First-principles data

cubic Mo4RhPt (F-43m, No. 216) was studied in DFT-PBEsol, where its atomic volume equals 15.4 Å3/atom. Within rev-vdW-DF2, rhombohedral tantalum disulphide (R-3m, No. 166) is found to have an atomic volume of 19.6 Å3/atom. Measurements on TaS2 (Fmm2) find a volume of 35.06 Å³/atom (diffraction). Cu3Au-type PtCu3 ((110) in-plane biaxial strain of -1%) was studied in EAM (force field), where its atomic volume equals 11.7 Å3/atom. orthorhombic HfPtGe (Pnma, No. 62) ((010) in-plane biaxial strain of +1.5%) was studied in vdW-DF3-opt1, where its atomic volume equals 16.8 Å3/atom. orthorhombic Cd7In3O2 (Cmmm, No. 65) was studied in DFT-r2SCAN, where its atomic volume equals 21.7 Å3/atom. Within HSE06+D3, triclinic C10H10Cl2CdN6O2 (P-1, No. 2) is found to have an atomic volume of 10.9 Å3/atom. trigonal zinc monosulfide (P3m1, No. 156) was studied in DFT-r2SCAN, where its atomic volume equals 19.6 Å3/atom. Experimentally, ZnS (16-layer polytype, P63mc) has a volume of 19.78 Å³/atom (diffraction). trigonal Ir3Si2 (P-3m1, No. 164) ((0001) in-plane biaxial strain of +1%) was studied in MACE-MPA-0 (machine-learned potential), where its atomic volume equals 14.5 Å3/atom. Within PET-OMAD-S (machine-learned potential), monoclinic Bi2InS4Cl (C2/m, No. 12) is found to have an atomic volume of 22.7 Å3/atom. Within MS1, MgLa3Ru (Pm-3m) (+1% biaxial strain in the (001) plane) is found to have an atomic volume of 34.0 Å3/atom. Within MACE-MPA-0 (machine-learned potential), cubic TiIrCoCu (F-43m, No. 216) is found to have an atomic volume of 13.3 Å3/atom. C6H18Cr2N12 (R-3) was studied in r2SCAN+rVV10, where its atomic volume equals 10.0 Å3/atom. Within r2SCAN+D3(BJ), monoclinic Nb2MoSe6 (C2/m, No. 12) is found to have an atomic volume of 21.8 Å3/atom. tetragonal Ru4IrNiAl6 (P4mm, No. 99) was studied in r2SCAN+rVV10, where its atomic volume equals 13.0 Å3/atom. Within DFT-PBEsol, monoclinic Sn2MnTe4 (C2/m, No. 12) (FM configuration) is found to have an atomic volume of 28.9 Å3/atom. SrNi2O6 (P-31m) was studied in DFT-PBEsol, where its atomic volume equals 12.1 Å3/atom. Within rigid-ion Morse (force field), orthorhombic strontium zirconium trioxide (Cmcm, No. 63) (at p = 7.5 GPa) is found to have an atomic volume of 13.5 Å3/atom. Experimentally, SrZrO3 (Pnma) at ambient pressure has a volume of 13.79 Å³/atom (diffraction). Within DFT-r2SCAN, orthorhombic Y4AgAuZn2 (Pmm2, No. 25) is found to have an atomic volume of 23.0 Å3/atom. rhombohedral MnAl2TiO6 (R3, No. 146) ((0001) in-plane biaxial strain of +0.5%) was studied in DFT-PBEsol (remark: not the ground state), where its atomic volume equals 9.5 Å3/atom. Be2HgZnTeSe3 (Cm) was studied in PET-MAD-S 1.6 (machine-learned potential), where its atomic volume equals 22.9 Å3/atom. Within r2SCAN+rVV10, monoclinic C2H2N6O4 (P2_1/c, No. 14) (at p = 6 GPa) is found to have an atomic volume of 8.8 Å3/atom. In the lab, C2H2N6O4 (P21/c) at ambient pressure shows a volume of 11.47 Å³/atom (293 K, diffraction). orthorhombic elemental nitrogen (C222_1, No. 20) (at p = 1 GPa) was studied in HSE06+D3, where its atomic volume equals 18.2 Å3/atom. Within PET-OMat-S (machine-learned potential), orthorhombic InSb3Se2Te4 (Imm2, No. 44) is found to have an atomic volume of 30.6 Å3/atom. orthorhombic HfGe3 (Cmcm, No. 63) was studied in MACE-MPA-0 (machine-learned potential), where its atomic volume equals 18.2 Å3/atom. SrCuO2 (Cmcm) (at 10 GPa) was studied in DFT-PBEsol, where its atomic volume equals 12.8 Å3/atom. Within DFT-PBEsol, rhombohedral Al5N3PAs (R3m, No. 160) is found to have an atomic volume of 14.0 Å3/atom. Within BEEF-vdW, hexagonal CaMg6Pr (P-6m2, No. 187) is found to have an atomic volume of 27.3 Å3/atom. tetragonal Nb9AsO25 (P4/n, No. 85) (ε_[110] = -3%, uniaxial) was studied in DFT-r2SCAN, where its atomic volume equals 13.3 Å3/atom. hexagonal RbZnAs (P6_3/mmc, No. 194) was studied in DFT-r2SCAN, where its atomic volume equals 28.3 Å3/atom. rhombohedral Nb3Co3Al2 (R32, No. 155) was studied in DFT-HSE06, where its atomic volume equals 13.9 Å3/atom. Within OFR2, tetragonal CrPd2Ag (P4/mmm, No. 123) (at p = 4 GPa) is found to have an atomic volume of 14.6 Å3/atom. Within rVV10, monoclinic C10H10F6IN2P (C2/m, No. 12) is found to have an atomic volume of 11.8 Å3/atom. As measured, it has a volume of 12.43 Å³/atom (170 K, diffraction).